Within DFT-r2SCAN, a (111)-oriented surface of MnPd6Zr (#123) is found to have a work function Φ of 4.44 eV.

Sc6Ga2O (Fm-3m) was studied in DFT-PBEsol, where its shear modulus of elasticity equals 50 GPa and its modulus of elasticity equals 126 GPa.

Within HSE06+D3, SeSnSr4Te4 (#160) is found to have a volume per atom of 33.2 Å³/atom.

Within DFT-r2SCAN, a (121)-oriented surface of CoNi2Si3V3 (#62) is found to have a work function Φ of 4.56 eV.

cubic InN was studied in DFT-r2SCAN, where its volume per atom equals 15.6 Å³/atom. As measured, InN (P63mc) has a volume of 15.39 Å³/atom (diffraction).

BCo2Si (#4) was studied in DFT-r2SCAN, where its E_f equals -0.19 eV atom⁻¹.

Within r2SCAN+rVV10, S4Sc2Zr (#65) is found to have a net magnetic moment μ of 0.00 μB/atom.

As2MgSe6Zr (#164) was studied in r2SCAN+rVV10, where its volume per atom equals 23.7 Å³/atom.

Within DFT-r2SCAN, CaYFe4Si4 (P4/mmm) is found to have a shear modulus of elasticity of 65 GPa and a modulus of elasticity of 164 GPa.

BeN4Si2Zn (#82) was studied in DFT-r2SCAN, where its net magnetic moment μ equals 0.00 μB/atom.

ordered Sn0.875Ge0.125O2 (#71) was studied in DFT-r2SCAN, where its net magnetic moment μ equals 0.00 μB/atom.

Mg3As2 (Ia-3) was studied in r2SCANh, where its volume per atom equals 23.5 Å³/atom. When it is measured, the volume is 23.43 Å³/atom (diffraction).

Within DFT-r2SCAN, a (131)-oriented surface of Ir5Mn8Ti (#65) is found to have a surface formation energy of 2.32 J m-2.

Within r2SCAN+U+rVV10, Co2NiO6Sn (#146) is found to have a calculated direct band gap of 2.37 eV.

Within DFT-r2SCAN, alpha-Gd2Mo3O12 is found to have an E_f of -2.70 eV atom⁻¹.

Within DFT-r2SCAN, Hf2Zr2CrFeAl6 (P-3m1) is found to have a density of 6.56 g/cm^3, a cohesive energy per atom of 4.95 eV atom⁻¹ and a D(E_F) of 0.596 per eV per atom.

Mn7Mo2Ti4 (#166) was studied in DFT-PBEsol, where its volume per atom equals 12.8 Å³/atom.

As3Fe2Ta (#187) was studied in r2SCAN+rVV10, where its volume per atom equals 15.7 Å³/atom.

CuF8W (#4) was studied in r2SCAN+rVV10, where its E_f equals -2.55 eV atom⁻¹.

FeNi6O7 (#148) was studied in r2SCAN+U, where its bulk modulus equals 207 GPa.

Mg4CoNi (F-43m) was studied in DFT-r2SCAN, where its E_f equals 0.02 eV atom⁻¹.

AgInSe4Zn2 (#156) was studied in HSEsol, where its E_f equals -0.65 eV atom⁻¹.

SbAs (R-3m) was studied in r2SCAN+D4, where its density equals 6.22 g/cm^3, its ΔE vs. competing phases equals 13 meV atom⁻¹ and its D(E_F) equals 0.07 per eV per atom. When SbAs (allemontite, R-3m) is measured, the density is 6 g/cm³.

Within r2SCAN+rVV10, RhVS4 (P21/c) is found to have an E_f of -0.75 eV atom⁻¹.

Within DFT-r2SCAN, FeGeRh (#189) is found to have a density of 9.07 g/cm^3, a ΔE vs. competing phases of 141 meV atom⁻¹, a cohesive energy per atom of 4.90 eV atom⁻¹ and a D(E_F) of 0.49 per eV per atom.

GeIrO6Sr (#149) was studied in DFT-r2SCAN, where its shear modulus of elasticity equals 50 GPa and its modulus of elasticity equals 131 GPa.

AlAtBa2O6 (#225) was studied in DFT-r2SCAN, where its E_f equals -2.27 eV atom⁻¹.

InSbS (R-3m) was studied in r2SCAN+rVV10, where its E_f equals -0.42 eV atom⁻¹.

Tl8BaSnTe6 (I4/m) was studied in r2SCAN+rVV10, where its E_f equals -0.56 eV atom⁻¹.

Within DFT-r2SCAN, BiSe6SrY2 (#10) is found to have a net magnetic moment μ of 0.00 μB/atom.

A (110)-oriented surface of GeIn2S (#122) was studied in r2SCAN+rVV10, where its surface formation energy equals 0.62 J m-2.

Bi2CoPb2Pd5Se4 (#5) (double counting: fixed, bands: pbesol, kelvin: 600) was studied in PBEsol+DMFT at 600 K with a fixed double counting, paramagnetic, where its E_g (DMFT, paramagnetic) equals 0.0 eV, its m*/m_band (DMFT) equals 1.72, its Sommerfeld coefficient γ per formula unit from DMFT equals 18.7 mJ/(mol K²), its largest dynamically screened local magnetic moment along a single axis in the paramagnetic phase (DMFT) equals 0.83 Bohr magnetons and its largest equal-time local moment along one axis in DMFT equals 1.55 Bohr magnetons.